MgTe (space group R3m, rhombohedral), under an applied pressure of 1 GPa
functional: PBEsol
V/N: 32.5 Å³ per atom
experiment: MgTe (P63mc) at ambient pressure: volume 33.00 Å³/atom (diffraction)

Pb2Sb2O4BrCl (space group Amm2)
functional: LDA
V/N: 18.3 Å³ per atom

AlCuLu (space group P63mc, hexagonal), with the lattice vectors of LuCuSn
functional: HSE06
density of states N(E) averaged over approximately E_F ± 0.2 eV: 0.459 states/eV per atom

I2Se2Zr (space group C2/m, monoclinic), (001) in-plane biaxial strain of +2%, no out-of-plane cell relaxation
functional: HSE06+D3(BJ)
remark: without LO-TO splitting
highest phonon wavenumber at q = 0 (without LO–TO splitting): 331 1/cm